Sc<sub>2</sub>InGaO<sub>6</sub> [No. 187]
functional: r²SCAN
remark: doubtful
reciprocal of the direction-averaged inverse hole effective mass: 1.276 m₀

Cu<sub>2</sub>InAlO<sub>4</sub> [No. 164]
functional: RPBE
calculated E<sub>g</sub>^dir: 1.199 eV

Rh<sub>3</sub>Te<sub>8</sub> [No. 148], uniaxially strained by -1.5% along [1-100]
functional: GGA-PBE
near-Fermi-level density of states (DOS, window half-width ≈ 0.4 eV): 0.337 states/eV per atom

Pb4SSeTe2, sheet
functional: rev-vdW-DF2
remark: doubtful
electron affinity: 4.3 eV

β-tridymite SiO2 [P63/mmc], +3% shear strain between [1-100] and [11-20]
functional: PET-OMat-S (machine-learned potential)
energy difference ΔE with respect to the unstrained lattice: 2.464 meV atom⁻¹
τ: 1.521 GPa

TaVO5 [P2/m]
functional: GGA-PBEsol
average volume per atom: 13 Å^3/atom
expt.: TaVO5 (Pnma): volume 16.19 Å³/atom (diffraction)

As<sub>2</sub>IrCoO<sub>6</sub> [No. 99]
functional: rev-vdW-DF2
D<sub>calc</sub>: 7.148 g/cc
average distance from each atom to its closest neighbor: 1.980 Å
lattice parameter a: 3.864 Å
cell parameter along the c axis: 7.733 Å
average distance from the As site to its 4 nearest neighbors: 2.199 Å

HfTiV<sub>4</sub>H<sub>8</sub> [No. 82], pressure: 4 GPa
functional: r²SCAN
volumetric change: -2.136 %

Ti<sub>2</sub>IrCu [No. 11]
functional: r²SCAN
near-Fermi-level density of states (DOS, window half-width ≈ 0.2 eV): 0.884 states/eV per atom

SiGa [No. 216]
functional: r²SCAN
near-Fermi-level density of states (DOS, window half-width ≈ 0.2 eV): 0.541 states/eV per atom
mean magnitude of the group velocity on the Fermi surface: 8.215 10⁵ m/s

NaMgSb [No. 129], -3.6% biaxial strain parallel to (001)
functional: PBE+D4
energy difference ΔE with respect to the unstrained lattice: 15.95 meV atom⁻¹
avg. in-plane stress (+ = tension): -2.771 GPa

AgCuAl<sub>2</sub> [No. 8], uniaxially strained by +1.6% along [001]
functional: GGA-PBEsol
near-Fermi-level density of states (DOS, window half-width ≈ 0.2 eV): 0.336 states/eV per atom
mean magnitude of the group velocity on the Fermi surface: 9.616 10⁵ m/s

Si3GeSn2 [Imm2], +1% biaxial strain in the (001) plane
functional: GGA-PBE
average volume per atom: 26 Å^3/atom

O3-NaScO<sub>2</sub>, uniaxially strained by +1.2% along [0001]
functional: GGA-PBE
average volume per atom: 12 Å^3/atom
expt.: unstrained NaScO2 (R-3m): volume 11.77 Å³/atom (diffraction)

CdMgSn<sub>2</sub>O<sub>6</sub> [No. 146]
functional: MACE-MPA-0 (machine-learned potential)
remark: without LO-TO splitting
highest phonon wavenumber at q = 0 (without LO–TO splitting): 601 1/cm

Cu<sub>4</sub>AlGa<sub>3</sub>O<sub>8</sub> [No. 164], -1.2% biaxial strain parallel to (0001)
functional: GGA-PBE
strain along the (0001) plane normal: 0.468 %

AlN (aluminium nitride), 2D sheet
functional: rSCAN
electron affinity: 2.2 eV

AuAgZn<sub>2</sub> [No. 225]
functional: PET-MAD-S 1.6 (machine-learned potential)
remark: without LO-TO splitting
highest phonon wavenumber at q = 0 (without LO–TO splitting): 145 1/cm

Ni6SiTe2 [I4mm]
functional: PET-OMat-S (machine-learned potential)
G<sub>H</sub>: 43.43 GPa
modulus of elasticity (Hill average): 116.0 GPa
single-crystal elastic constant C11: 179.6 GPa
single-crystal elastic constant C12: 63.16 GPa
single-crystal elastic constant C13: 104.5 GPa
single-crystal elastic constant C33: 156.0 GPa

ScBi<sub>2</sub>FeO<sub>6</sub> [No. 146]
functional: PET-OMat-S (machine-learned potential)
remark: without LO-TO splitting
highest phonon wavenumber at q = 0 (without LO–TO splitting): 633 1/cm

TiAl (titanium monoaluminide) [No. 221], at the lattice parameters of ScAl
functional: PBEsol+U
near-Fermi-level density of states (DOS, window half-width ≈ 0.2 eV): 1.477 states/eV per atom
mean magnitude of the group velocity on the Fermi surface: 2.402 10⁵ m/s

Rb<sub>2</sub>PbSeSO<sub>6</sub> [No. 166]
functional: SevenNet-0 (machine-learned potential)
ΔE<sub>f</sub>: -1.4 eV/atom

RuCo<sub>3</sub>PdSi<sub>10</sub> [No. 44]
functional: DFT-LDA
remark: doubtful: it includes the strain energy of another functional's geometry
ΔE<sub>f</sub>: -0.5 eV/atom

Heusler LiAg<sub>2</sub>In
functional: SCAN
near-Fermi-level density of states (DOS, window half-width ≈ 0.2 eV): 0.260 states/eV per atom
mean magnitude of the group velocity on the Fermi surface: 13.19 10⁵ m/s

FeO (iron monoxide) [No. 131], at the lattice parameters of CuO
functional: PBE+U
magnetic moment: 2.0 Bohr magnetons per atom

CaZn<sub>2</sub>Ga<sub>2</sub> [No. 129], at the lattice parameters of BaZn<sub>2</sub>Ga<sub>2</sub>
functional: rSCAN
near-Fermi-level density of states (DOS, window half-width ≈ 0.2 eV): 0.372 states/eV per atom

Fe7Co4Ni3 [P4/mmm]
functional: r²SCAN
near-Fermi-level density of states (DOS, window half-width ≈ 0.4 eV): 0.786 states/eV per atom
spin polarization P close to the Fermi level: -66.60 %
largest local magnetic moment (spin contribution): 3.049 μB

TaVSe<sub>2</sub>Te<sub>2</sub> [No. 187], at the lattice parameters of TaNbSe<sub>2</sub>Te<sub>2</sub>
functional: GGA-PBE
near-Fermi-level density of states (DOS, window half-width ≈ 0.2 eV): 0.917 states/eV per atom
spin polarization P close to the Fermi level: -19.64 %
largest local magnetic moment (spin contribution): 0.799 μB

SnO, sheet
functional: GGA-PBEsol
mean 2D Young's modulus: 25.84 N/m

InGa2N3 [I-4m2], +1% biaxial strain in the (001) plane
functional: HSE06@PBE
calculated bandgap: 1.8 eV

AgI [Fm-3m]
functional: PBE+D3
average volume per atom: 28 Å^3/atom
expt.: AgI (P6mm): volume 34.45 Å³/atom (diffraction)

L12 MnPt<sub>3</sub>, opposite spins on successive (111) layers
functional: GGA-PBE
remark: doubtful: it includes the strain energy of another functional's geometry
energy relative to the FM-initialized state: 189.6 meV per Mn atom